CuMgPdSn (F-43m) by PET-OMAD-S (machine-learned potential) => V/N 16.0 A^3/atom
RbO3Cl (R3m) by PBEsol => V/N 17.3 A^3/atom; vs experimental value: volume = 17.51 Å³/atom (diffraction)
gamma TiAl, uniaxial [110] strain of -0.8% by EAM (force field) => V/N 16.7 A^3/atom
ScRh3 (Pm-3m) by LDA => V/N 14.2 A^3/atom; vs experimental value: volume = 14.81 Å³/atom (diffraction)
antifluorite Rb2Se (Fm-3m) by PBE => V/N 45.1 A^3/atom; vs experimental value: volume = 42.97 Å³/atom (diffraction)
zinc-blende ZnS, (001) in-plane biaxial strain of -1% by PBEsol => V/N 19.0 A^3/atom; vs experimental value: unstrained ZnS (F-43m): volume = 19.09 Å³/atom (diffraction)
AlAg (R-3m) by EAM (force field) (remark: doubtful: it relaxed to a cell whose proportions differ from the given one's by over 8%) => V/N 16.6 A^3/atom
W2Nb (I4/mmm) by PBE+SOC => V/N 16.7 A^3/atom
Mg4Rh3Au (Im-3m) by PET-OMAD-S (machine-learned potential) => V/N 15.1 A^3/atom
δ′-NbN, (0001) in-plane biaxial strain of +1% by PBE => V/N 10.8 A^3/atom; vs experimental value: unstrained NbN (P63/mmc): volume = 10.55 Å³/atom (diffraction)
B2NP (Pmc21) by PET-OMat-S (machine-learned potential) => V/N 8.7 A^3/atom
NiRhAl (P3m1) by PBEsol => V/N 12.6 A^3/atom
W2CSi (Pmm2) by SCAN => V/N 12.9 A^3/atom
ScGaN2 (R-3m), (0001) in-plane biaxial strain of +1% by RPBE => V/N 11.1 A^3/atom
rock-salt BaTe (Fm-3m) by PW91 => V/N 44.0 A^3/atom; vs experimental value: volume = 42.62 Å³/atom (diffraction)
ZnTe by vdW-DF-C09 => V/N 29.0 A^3/atom; vs experimental value: volume = 28.22 Å³/atom (diffraction)